Simulation summary

Compound	Symmetry	Case	Method	Remark	Result	measured
Se	Pbam	-	PBE+D3(BJ)	-	volumetric mass density 5.952 g cm⁻³; average nearest-neighbor distance 2.582 Å; lattice parameter a 4.000 Å; length of lattice vector b 7.919 Å; lattice parameter c 2.782 Å; shortest Se nearest-neighbor distance 2.582 Å	Se (hexagonal-rhombohedral, gray, P3121): density 4.8 g/cm³
Ta6Mo	C2/m	+3% uniaxial strain along [010]	PBEsol	-	volume 17.4 A^3/atom	-
LiCrSnO4	Imma	-	PBE+U	-	lattice parameter a 6.046 Å; length of lattice vector b 6.296 Å; lattice parameter c 8.659 Å	-
WRu2 intermetallic	Fd-3m	lattice parameters set to NbRu2 values	rev-vdW-DF2	-	DOS near E_F (about ±0.2 eV) 1.384 states/eV per atom	-
ordered W0.5Mo0.5Al5	P312	-	EAM (force field)	-	G_H 20.83 GPa; VRH Young's modulus 56.79 GPa; C11 107.1 GPa; C12 60.74 GPa; C13 45.22 GPa; C33 107.1 GPa	-
Sn4SSeTe2	Pm	-	r2SCAN+rVV10	doubtful	electron band mass 0.21 mₑ	-
double perovskite Ba2GdSbO6	-	-	PBE0	-	calculated E_g 5.87 eV	band gap 4.46 eV (UV-Vis reflectance)
YInGa4N6 (yttrium indium gallium nitride)	Cm	-	SevenNet-l3i5 (machine-learned potential)	-	E_form -0.56 eV atom⁻¹	-
Ni2AsBr	P-6m2	under 5 GPa	PBEsol	-	DOS near E_F (about ±0.2 eV) 0.593 states/eV per atom; mean magnitude of the group velocity on the Fermi surface 3.771 10⁵ m/s	-
GeScGaS4	I-4m2	-	PBE	-	DOS near E_F (about ±0.2 eV) 0.184 states/eV per atom	-
Ti2CH	R-3m	-	PBEsol	-	volume 9.7 A^3/atom	-
NiBr2 (nickel bromide)	R-3m	-	r2SCAN+rVV10	-	magnetic moment 0.67 μB/atom	-
Ba2LaCu3O7	Pmmm	-	PBEsol	doubtful	DOS near E_F (about ±0.4 eV) 0.382 states/eV per atom	-
Cu	Fm-3m	-	PBE	-	volumetric mass density 8.794 g cm⁻³; average nearest-neighbor distance 2.570 Å; lattice parameter a 3.634 Å; mean bond length between the Cu site and its 12 nearest neighbours 2.570 Å	density 8.96 g/cm³ (cubic, 298 K), a = 3.615 Å (polycrystal, electropolished, commercial-purity copper M1, X-ray diffraction)
Ge2C	P-3m1	-	LDA	-	volume 16.7 A^3/atom	-
CaCu5 intermetallic	P6/mmm	-	PBEsol	-	volume 14.5 A^3/atom	-
PbHfO3 (lead hafnium oxide)	Amm2	(100) plane strained biaxially by +1.2%	MACE-MPA-0 (machine-learned potential)	-	volume 14.9 A^3/atom	unstrained PbHfO3 (Pbam): volume 14.10 Å³/atom (100 K, diffraction)
SnWO5 (tin tungsten oxide)	Pm	uniaxially strained by +1.2% along [100]	SevenNet-0 (machine-learned potential)	-	strain energy 1.059 meV/atom; uniaxial stress (tension positive) 1.871 GPa	-
Sr6FeIr2O12 (strontium iron iridium oxide)	C2/m	-	r2SCAN	-	magnetic moment 0.38 μB/atom	-
K2PbSnO3 (potassium lead tin oxide)	C2	(001) plane strained biaxially by -1%	PBEsol	-	volume 20.6 A^3/atom	-
InCu2AuSn2	I4mm	-	PBEsol	-	E_form -0.04 eV atom⁻¹	-
Ti6CN5	P2/m	shear strain of +1.12% between the [010] and [100] directions	PBEsol	-	DOS near E_F (about ±0.4 eV) 0.376 states/eV per atom; strain energy 0.770 meV/atom; shear stress component 2.321 GPa	-
NbWSi4 (niobium tungsten silicide)	Amm2	-	PBE+rVV10L	-	DOS near E_F (about ±0.2 eV) 0.562 states/eV per atom	-
ordered NiGe0.25Si0.75	R3	(0001) plane strained biaxially by -3%	PBEsol	-	strain energy 18.39 meV/atom; avg. in-plane stress (+ = tension) -8.580 GPa	-
Pb3HfTi2O9 (lead hafnium titanium oxide)	P4/mmm	-	PBE	-	volume 13.2 A^3/atom	-
ordered PbSe0.5S0.5	P4/mmm	uniaxially strained by +1.6% along [001]	PBE	-	calculated E_g (direct) 0.383 eV	unstrained PbSe0.5S0.5 (alloy, Fm-3m): band gap 0.33 eV (300 K)
NbHfSi2	Pmmn	-	PBEsol	-	volumetric mass density 8.308 g cm⁻³; average nearest-neighbor distance 2.624 Å; lattice parameter a 3.666 Å; length of lattice vector b 7.535 Å; lattice parameter c 4.740 Å; mean bond length between the Nb site and its 12 nearest neighbours 2.885 Å	-
Ru2IrCo intermetallic	P3m1	-	PBE	-	DOS near E_F (about ±0.4 eV) 1.028 states/eV per atom; spin polarisation near the Fermi level -7.20 %; maximum local spin moment 1.787 Bohr magnetons	-
TaNb2N3 (tantalum niobium nitride)	P21/m	-	PBEsol	-	volume 10.5 A^3/atom	-
In2PbHfO4 (indium lead hafnium oxide)	P-3m1	-	r2SCAN	doubtful: it relaxed to a cell whose proportions differ from the given one's by over 8%	E_form -1.73 eV atom⁻¹	-
ordered Ga0.125Al0.875N	Pmm2	uniaxially strained by +1.5% along [001]	HSE06@PBE	-	calculated E_g 4.41 eV	-
NaLiNb2O6 (sodium lithium niobium oxide)	R3	(11-20) plane strained biaxially by +0.8%	revPBE	-	electron band mass 1.40 mₑ	-